When Heusler GaNbNi₂ is calculated with DFT-LDA, the lattice constant a is 5.856 Å. Experiment gives GaNbNi2 (Fm-3m) a = 5.958 Å (Cu2MnAl type).
When CoCr₂O₄ spinel is calculated with AM05, the lattice constant a is 8.218 Å. In the lab, it shows a = 8.331 Å (cubic spinel, 300 K, powder XRD).